First-principles data

With vdW-DF2, we obtain for LuRh₂ Laves phase a net spin moment of 0.0 Bohr magnetons per atom.
Calculations on ScCu2 (space group I4/mmm) with PET-MAD (a learned potential that was trained on r²SCAN), at its own relaxed structure and not DFT's yield an average volume per atom of 15 Å³ per atom.
Calculations on trippkeite CuAs₂O₄ with vdW-DF2 yield a cell parameter a of 9.015 angstrom and a cell length c of 5.812 angstrom. In experiments on CuAs2O4 (P42/mbc), a = 8.592, c = 5.573 Å (diffraction).
With DFT (r2SCAN), we obtain for perovskite KZnF3 (space group Pm-3m) an E_f of -2.8 eV per atom.